First-principles data

When unstrained BN (P63/mmc) is measured, the volume is 9.04 Å³/atom (diffraction).
Task: estimate the r²SCAN+rVV10 result for h-BN (space group P63/mmc) (-0.75% uniaxial strain along [1-100]).
Answer: atomic volume 8.8 Å³/atom

Q: What does DFT (LDA) give for GaBr2I (space group C2/m, No. 12)?
A: The atomic volume is 34.0 Å³/atom.

Task: estimate the DFT (r2SCAN) result for RbCdInBr6 (space group P312, No. 149).
Answer: atomic volume 37.0 Å³/atom

Q: What does PET-OMat-S (machine-learned potential) give for ordered Ge0.625Si0.375 (space group P-43m, No. 215)?
A: The atomic volume is 22.4 Å³/atom.

Q: What does hybrid DFT (HSE06) give for SrPb5Te6 (space group C2/m, No. 12)?
A: The atomic volume is 35.2 Å³/atom.

Q: What does r²SCAN0 give for Hg2GeSiAs4 (space group I-4, No. 82)?
A: The atomic volume is 24.1 Å³/atom.

Task: estimate the AM05 result for Ag4Al (space group Immm) (at 15 GPa).
Answer: atomic volume 14.8 Å³/atom

Q: What does PET-OMat-S (machine-learned potential) give for LaRu2Si2N (space group I4/mmm) (-1.5% uniaxial strain along [110])?
A: The atomic volume is 16.1 Å³/atom.

Task: estimate the r²SCAN+D3(BJ) result for InSiS3 (space group P-31m, No. 162).
Answer: atomic volume 21.8 Å³/atom

Q: What does PET-OMAD-S (machine-learned potential) give for TaV (space group Pm-3m, No. 221) (periodic 1/1 multilayer)?
A: The atomic volume is 15.3 Å³/atom.

Q: What does DFT (LDA) give for AuInSe2 (space group P1, No. 1)?
A: The atomic volume is 24.2 Å³/atom.

Task: estimate the hybrid DFT (HSE06) result for V5Cu (space group Cmmm).
Answer: atomic volume 12.9 Å³/atom